Computed values

r2SCAN meta-GGA gives zircon-type YAsO4 (space group I41/amd) a lattice parameter a of 7.071 angstrom, a lattice parameter c of 6.316 angstrom, a calculated density of 4.792 g/cm³ and a mean nearest-neighbour distance of 1.796 angstrom. In experiments on YAsO4 (I41/amd), a = 7.046, c = 6.289 Å (single crystal, single-crystal X-ray diffraction) and the density is 4.85 g/cm³ (chernovite (zircon type)).